When cubic NaWO3 is calculated with r2SCAN, the incompressibility is 231 GPa.

We ran r2SCAN+U on Li4 Ni3 O16 Sn5 (space group P1) and found that its incompressibility is 142 GPa.

We ran r2SCAN on TlSe-type TlInS2 (space group I4/mcm) and found that its incompressibility is 28 GPa.

When O7 Sr3 Ta2 (space group I4/mmm) is calculated with PBEsol, the incompressibility is 163 GPa.

We ran r2SCAN+U on O4 Se1 V1 (space group P21/c) and found that its incompressibility is 61 GPa.

We ran r2SCAN on Al1 Mn2 N1 (space group P63/mmc) and found that its incompressibility is 118 GPa.

When Ca1 Na1 O4 V1 (space group Cmcm) is calculated with r2SCAN, the incompressibility is 80 GPa.

When As7 Bi1 Ga8 (space group F-43m) is calculated with r2SCAN+rVV10, the incompressibility is 69 GPa.

We ran r2SCAN on Ba1 Sn3 (space group I4/mmm) and found that its incompressibility is 38 GPa.

We ran r2SCAN on Ag1 Al1 Cd2 Se4 (space group I-42m) and found that its incompressibility is 55 GPa.

We ran r2SCAN on chalcopyrite ZnSiAs2 and found that its incompressibility is 77 GPa.

We ran r2SCAN+rVV10 on beta-Si3N4 (space group P63/m) and found that its incompressibility is 257 GPa. In the lab, it shows a bulk modulus of 270 GPa (equation of state).

When Ge1 In2 Se1 (space group I-42d) is calculated with r2SCAN+rVV10, the incompressibility is 51 GPa.

We ran r2SCAN on O24 Ti15 V1 (space group P1) and found that its incompressibility is 230 GPa.

We ran r2SCAN on LiSc4O5 (space group I4/m) and found that its incompressibility is 176 GPa.

When SrIr4Si3 (space group P4/mmm) is calculated with r2SCAN, the incompressibility is 138 GPa.

When D022 TaGa3 is calculated with r2SCAN, the incompressibility is 144 GPa.

When B4 MgSe is calculated with r2SCAN, the incompressibility is 50 GPa. Experimentally, MgSe (Fm-3m) has a bulk modulus of 62.8 GPa (powder, energy-dispersive X-ray diffraction under pressure).

When C2 N1 Ti3 (space group P-3m1) is calculated with r2SCAN, the incompressibility is 275 GPa.

When Al1 Sc2 Y1 (space group Immm) is calculated with r2SCAN, the incompressibility is 61 GPa.

When Rh3B (space group Pnma) is calculated with r2SCAN, the incompressibility is 272 GPa.

When C1 Mn3 Si1 (space group R-3m) is calculated with r2SCAN, the incompressibility is 98 GPa.

We ran r2SCAN on Ca1 H3 Li1 (space group R-3c) and found that its incompressibility is 38 GPa.

When In2 P2 Sr1 (space group P63/mmc) is calculated with r2SCAN, the incompressibility is 57 GPa.

When C1 Hf1 Ti2 (space group Cmmm) is calculated with r2SCAN, the incompressibility is 140 GPa.

We ran r2SCAN on Nb2Co (space group I4/mcm) and found that its incompressibility is 210 GPa.

We ran r2SCAN+U on Cd1 O3 V1 (space group Pnma) and found that its incompressibility is 94 GPa.

We ran r2SCAN on ordered Rb0.5Li0.5Cl (space group Cmcm) and found that its incompressibility is 20 GPa.

When Al1 C1 O1 Sc1 (space group R-3m) is calculated with r2SCAN+rVV10, the incompressibility is 188 GPa.

We ran r2SCAN on Lu6Ge4O17 (space group P2/c) and found that its incompressibility is 123 GPa.

When C1 N1 Na1 O1 (space group Cm) is calculated with r2SCAN, the incompressibility is 27 GPa.

We ran r2SCAN+U on Mn2Sb2O7 (space group C2/m) and found that its incompressibility is 93 GPa.